CsFeF6 (space group R-3m) by DFT-r2SCAN => hole effective mass m_h* harmonically averaged over directions 5.344 m0, largest atomic spin magnetic moment 2.410 μB
rhombohedral RbLi₂Bi (space group R3m, #160) by WC => V/N 33.9 Å^3/atom
triclinic Cu₂BiAlOSe₃ (space group P1, #1) by DFT-r2SCAN => formation energy per atom -0.71 eV/atom
monoclinic Ca₂FeN₂ (space group C2/m, #12) by AM05 (remark: not the ground state) => mean density of states in a window of roughly ±0.4 eV centred on E_F 0.399 states/eV per atom, spin polarisation near the Fermi level -1.20 %, largest atomic spin magnetic moment 1.521 μB
rhombohedral InGaP₂ (space group R3̄m, #166) by r²SCAN+D3(BJ)-ATM => computed bandgap energy 0.19 eV [observed: InGaP2 (phase not stated): band gap = 1.83 eV (p-type layer in tandem cell)]
tetragonal MgZnTe₂ (space group P4̄m2, #115), -2.25% biaxial strain parallel to (001), zero out-of-plane strain by r²SCAN+D4 => strain-induced change in total energy 9.717 meV atom⁻¹, average in-plane stress (σ_xx + σ_yy)/2 (tensile > 0) -2.364 GPa
tetragonal Lu₄CNO₂ (space group I4/mmm, #139) by DFT-PBEsol => mean density of states in a window of roughly ±0.2 eV centred on E_F 0.164 states/eV per atom, G_H 135.6 GPa, Hill-averaged Young's modulus 322.5 GPa, C11 376.6 GPa, C12 68.23 GPa, C13 65.48 GPa
orthorhombic GaAl₂N₃ (space group Cmc2₁, #36) by DFT-r2SCAN => density ρ 4.277 g/cm³, average nearest-neighbor distance ⟨d_NN⟩ 1.896 angstrom, unit-cell parameter a 9.391 angstrom, unit cell dimension b 5.420 angstrom, unit-cell edge length c 5.056 angstrom, average distance from the Ga site to its 4 nearest neighbors 1.953 angstrom
La2O2Te (space group I4/mmm), +1.5% uniaxial strain along [110] by DFT-HSE06 => computed smallest direct gap 3.024 eV
rhombohedral GeTe, at 1.5 GPa by DFT-r2SCAN (remark: without LO-TO splitting) => ω_max(Γ) 149 cm⁻¹ [observed: GeTe (rhombohedral ferroelectric, R3m) at ambient pressure: highest zone-centre phonon = 127 cm⁻¹ (Raman scattering)]
orthorhombic Ga₃BP₄ (space group Amm2, #38) by DFT-HSE06 => computed smallest direct gap 1.653 eV
cubic In₄As₃Bi (space group P4̄3m, #215) by MACE-MPA-0 (machine-learned potential) => formation energy per atom -0.15 eV/atom
B1 CdO, (001) in-plane biaxial strain of +1.6% by PET-OMAD-S (machine-learned potential) => V/N 13.2 Å^3/atom [observed: unstrained CdO (Fm-3m): volume = 12.94 Å³/atom (diffraction)]
rhombohedral Sc₂Se₃ (space group R3̄m, #166) by PET-OMat-S+D3(BJ) (machine-learned potential) => C44 14.86 GPa, isotropic Poisson ratio (VRH) 0.246
monoclinic Cd₃ZnSe₃Te (space group Pm, #6) by DFT-r2SCAN => V/N 28.7 Å^3/atom
tetragonal FeO (space group P4₂/mmc, #131), in the CuO lattice by LDA+U (remark: doubtful: so small a gap may close between the k-points) => computed bandgap energy 0.07 eV
M'-YTaO₄ by CHGNet 0.3.0 (machine-learned potential) => V/N 12.7 Å^3/atom [observed: volume = 12.25 Å³/atom (diffraction)]
monoclinic CsKWO₂F₄ (space group Cm, #8) by DFT-HSE06 (remark: doubtful: it includes the strain energy of another functional's geometry) => E_mix (ref. Cs₂WO₂F₄ and K₂WO₂F₄, both C2/m) 6.536 meV atom⁻¹
BaPbF6 (space group R-3m) by DFT-PBEsol => lowest optical phonon frequency at Γ (imaginary shown as negative) -53.76 cm⁻¹
tetragonal SrGaN (space group P4/nmm, #129) by DFT-HSE06 => lowest optical phonon frequency at Γ (imaginary shown as negative) 59.89 cm⁻¹
monoclinic CuTaO₃ (space group C2/m, #12) by MACE-MPA-0 (machine-learned potential) => V/N 14.6 Å^3/atom
triclinic MgBePb₂P₂As₂ (space group P1, #1) by SG4 => G_H 25.30 GPa, Hill-averaged Young's modulus 66.12 GPa, highest Γ-point phonon frequency of the simulation cell 573.4 cm⁻¹, isotropic Poisson ratio (VRH) 0.306, longitudinal wave velocity of the polycrystalline aggregate 4.008 km/s, transverse elastic wave velocity in the polycrystal 2.117 km/s
orthorhombic NbInPb (space group Cmcm, #63), in the NbInSn lattice by DFT-PBEsol => lowest optical phonon frequency at Γ (imaginary shown as negative) 56.32 cm⁻¹
rhombohedral SrAg₂PbCl₆ (space group R3̄, #148), +1.5% strain applied along the [11̄00] axis by DFT-HSE06 => computed smallest direct gap 4.856 eV, strain-induced change in total energy 0.326 meV atom⁻¹, uniaxial tensile stress (negative in compression) 0.227 GPa
trigonal Zn₅Hg₃S₈ (space group P3m1, #156) by PET-OMat-S (machine-learned potential) => formation energy per atom -0.52 eV/atom
orthorhombic FeB₂ (space group Pmmn, #59) by DFT-r2SCAN => mean density of states in a window of roughly ±0.4 eV centred on E_F 0.319 states/eV per atom
rhombohedral MgHfN₂ (space group R3̄m, #166), -1.5% strain applied along the [0001] axis by DD-PBE0 => computed smallest direct gap 3.248 eV
orthorhombic Al₂AsSbO₈ (space group Cmmm, #65) by MACE-MPA-0 (machine-learned potential) => formation energy per atom -2.17 eV/atom
monoclinic W₃SiGe₅ (space group C2, #5), [001], [010] shear strain component = +1.8% by PET-MAD-S 1.6 (machine-learned potential) => lowest optical phonon frequency at Γ (imaginary shown as negative) 120.0 cm⁻¹
HfRu2B2 (space group I4/mmm) by DFT-PBEsol => mean density of states in a window of roughly ±0.2 eV centred on E_F 0.614 states/eV per atom
trigonal K₃LuV₂O₈ (space group P3̄m1, #164) by DFT-r2SCAN => computed smallest direct gap 3.893 eV
CoRh2Pt (space group I-4m2) by HSEsol => lowest optical phonon frequency at Γ (imaginary shown as negative) -72.02 cm⁻¹